Computed values

Formula; Symmetry; Method; Cell volume per atom [Å³/atom]; lab value
SmNpN2Te; P2_1/m; r2SCAN meta-GGA; 21.2; -
Cs2GdErTe4; P-3m1; r²SCAN+rVV10; 38.7; -
NaCa2ScCl8; P2/m; r²SCAN+rVV10; 25.8; -
NbVCl6; P-31m; r²SCAN+U+rVV10; 24.5; -
GdVB4; Pbam; r2SCAN meta-GGA; 10.2; -
Ba5Ho8Mn4O21; I4/m; r²SCAN+U; 14.3; volume 14.50 Å³/atom (diffraction)
Ba2LaRu3O12; C2/m; r2SCAN meta-GGA; 13.7; -
BaCuSbSe3; P2_1/m; r²SCAN+rVV10; 26.9; -